Computed values

| compound | space group | system | functional | V/N [A^3/atom] | lab value |
|---|---|---|---|---|---|
| AlB₂P₂Sb | P3m1 | - | BEEF-vdW | 17 | - |
| PdTe2 | P-3m1 | +2% uniaxial strain along [11-20] | r2SCAN | 25 | unstrained PdTe2 (P-3m1): volume 23.90 Å³/atom (113 K, diffraction) |